Crystal, Space group, Case, Theory, Remark, Result, lab value
FInO3Te, Pnma, -, r2SCAN+rVV10, -, mass per unit volume 5.35 g/cm³; energy above the lowest-energy combination of other phases 80 meV/atom; energy of cohesion 4.12 eV/atom, -
CLu2N, P4/mmm, (001) face, r²SCAN, -, surface energy σ 1.40 J m⁻², -
CoISc, F-43m, -, r²SCAN, -, mass per unit volume 6.63 g/cm³; energy above the lowest-energy combination of other phases 932 meV/atom; energy of cohesion 3.22 eV/atom; density of states at the Fermi level 0.82 per eV per atom, -
AlLi3Pt4, Im-3m, -, r²SCAN, -, volume per atom 12.9 A^3/atom, -
Be2GeHf4SiTe2, Pmm2, -, r2SCAN+rVV10, -, shear modulus of elasticity 46 GPa; elastic modulus 113 GPa, -
WSeS, P63mc, -, HSE06+D3, -, calculated energy band gap 1.19 eV, "WSeS (P3m1): optical gap 1.89 eV (film, 1 layer, 4 K, reflectance contrast and photoluminescence)"
Ba3Sb2As2, Fdd2, -, HSE06, -, calculated energy band gap 1.05 eV, -
Sb2Te3Y3, I4/mmm, -, r2SCAN+rVV10, -, volume per atom 29.9 A^3/atom, -
As2S3, P-3m1, "temperature: 600, bands: hse06, doping: 21", "Boltzmann transport with scattering in proportion to the density of states (r2SCAN's bands fitted to HSE06's, with spin-orbit coupling)", -, Seebeck coefficient at 600 K and an electron concentration of 10²¹ cm⁻³ with a scattering rate proportional to the density of states -17 uV/K; thermopower at 600 K for hole doping of 10²¹ cm⁻³ in the DOS scattering model 101 uV/K, -
Mn4O15Sr7, I4/mmm, -, r2SCAN+U, -, shear modulus of elasticity 90 GPa; elastic modulus 223 GPa, -
Os5ScZr4, P4/m, (111) face, r²SCAN, -, work function Φ 3.80 eV, -
DyPtIn, P-62m, (11-21) surface, r²SCAN, -, surface energy σ 1.18 J m⁻², -
Ca2Co11O22, P-1, -, r2SCAN+U, -, bulk modulus B_0 58 GPa, -
InNb3Zr2, P4/mmm, -, r²SCAN, -, calculated energy band gap 0.00 eV, -
PdPt4S5, P4_2/mmc, (103) face, r²SCAN, -, surface energy σ 1.06 J m⁻², -
InKPSb3, Pnma, -, r²SCAN, -, mass per unit volume 4.62 g/cm³; energy of cohesion 2.66 eV/atom, -
Li7Mn4As6, Pmm2, -, r²SCAN, -, bulk modulus B_0 46 GPa, -
NaTlBi2, P-3m1, -, r2SCAN+rVV10, -, magnetization M 0.00 μ_B/atom, -
Bi3Pb, R-3m, -, "r2SCAN+rVV10, from the Fermi surface", -, average plasma frequency 10.08 eV, -
Ni5Si3, C2/c, "(31-3) face, spin-paired calculation", r²SCAN, -, surface energy σ 2.01 J m⁻², -
B2FeO12P3, C2, -, r2SCAN+U, -, shear modulus of elasticity 48 GPa; elastic modulus 117 GPa, -
HI2K, Pnnm, -, r2SCANh, -, ε_inf 2.77; lowest optical phonon frequency ω_opt(Γ) 8 cm⁻¹; highest zone-centre phonon wavenumber with the longitudinal-optical (LO) correction 1169 cm⁻¹, -
Fe2O3, C2/m, wavelength: 206, HSE06, -, "n(206 nm, HSE06) 2.00; HSE06 birefringence at 206 nm 0.021", -
NaO3V, R-3, (11-20) face, r2SCAN+rVV10, perhaps lowered by a distortion, surface energy σ 0.55 J m⁻², -